First-principles data

According to PBE+D3(BJ), Hf4S7Se (P3m1) has a conduction-band effective mass of 0.54 m_0. According to rSCAN, AlGaIn2O6 (P-6m2) has a conduction-band effective mass of 0.26 m_0. According to PBEsol, BeO (P42/mnm) (-2% biaxial strain in the (001) plane) has an average volume per atom of 7.0 Å³/atom. Experiment gives unstrained BeO (P42/mnm) a volume of 6.97 Å³/atom (diffraction). At the Stillinger-Weber (force field) level, Hg3Cd3S5Se (P3m1) (-3% biaxial strain parallel to (0001)) shows an average volume per atom of 24.5 Å³/atom. At the LDA level, a 2D slab of hafnium ditelluride shows a DOS near E_F (about ±0.2 eV) of 0.255 states/eV per atom. According to PBEsol, δ-WN (P-6m2) has a DOS near E_F (about ±0.2 eV) of 0.485 states/eV per atom and an average electron speed at the Fermi level of 7.394 10⁵ m/s. At the BLYP level, TiYRbO4 (I4mm) (remark: doubtful) shows a harmonic mean of the directional hole effective masses of 4.410 m_0. At the PBE level, SnGe (Fmmm) (+4.5% biaxial strain parallel to (001)) shows a lattice constant a of 5.729 angstrom, a b of 6.376 angstrom, a unit-cell parameter c of 10.79 angstrom, a volumetric mass density of 6.450 g/cm³, an average nearest-neighbour interatomic distance of 2.793 angstrom and a shortest Sn–neighbor distance in the first coordination shell of 2.901 angstrom. According to PBE, silicon (C2/m) (under uniaxial strain of +2.4% in the [100] direction) (remark: doubtful) has a conduction-band effective mass of 0.31 m_0. As measured, unstrained Si (phase not stated) has an electron mass of 0.19 m_e (lowest value of the anisotropic mass). At the r2SCAN level, Cs2MnHgF6 (I4/mmm) shows a maximum site-projected spin moment of 4.540 μ_B. At the PBEsol level, beta-tin(II) telluride shows an average volume per atom of 31.1 Å³/atom. In experiments on it, the volume is 31.55 Å³/atom (diffraction). At the PBEsol level, cadmium osmate (Fd-3m) shows a DOS near E_F (about ±0.4 eV) of 0.557 states/eV per atom. At the MACE-MPA-0 (machine-learned potential) level, La2Si3N4O3 (P-42_1m) shows a bulk modulus of 158 GPa. According to PBEsol, In2Sc2YN5 (R-3m) (-1% biaxial strain parallel to (11-20)) has a harmonic mean of the directional hole effective masses of 0.414 m_0, a ΔE vs. the undeformed cell of 3.262 meV/atom and a ⟨σ_∥⟩ (tension positive) of -4.038 GPa. At the PBE level, ScInAl2O6 (R3) shows a ΔE_f of -2.73 eV per atom. At the r2SCAN+rVV10 level, TiZrBa2O6 (P4/mmm) (uniaxial ε_[001] = +3%, ε_⊥ = 0) shows a calculated smallest direct gap of 2.358 eV.